When ZnMgSr4N4 (No. 65) is calculated with HSE06@PBE, the calculated direct gap Eg,dir is 1.045 eV.

We ran LDA (VWN) on an ultrathin sheet of 1T-HfSe2 (2 layers) and found that its calculated direct gap Eg,dir is 1.285 eV. In the lab, bulk HfSe2 (1T, P-3m1) shows a smallest direct gap of 2.02 eV (reflectivity).

We ran vdW-DF-cx on the (100) face of stishovite (SiO2) (No. 136) (6.3 Å film) and found that its calculated direct gap Eg,dir is 4.779 eV. Experimentally, bulk SiO2 (P42/mnm) has an optical gap of 8.75 eV (single crystal, 290 K, optical absorption threshold).

When the (010) face of AlIn2PSb2 (No. 44) (8.8 Å film) is calculated with HSE06 hybrid DFT, the calculated direct gap Eg,dir is 1.070 eV.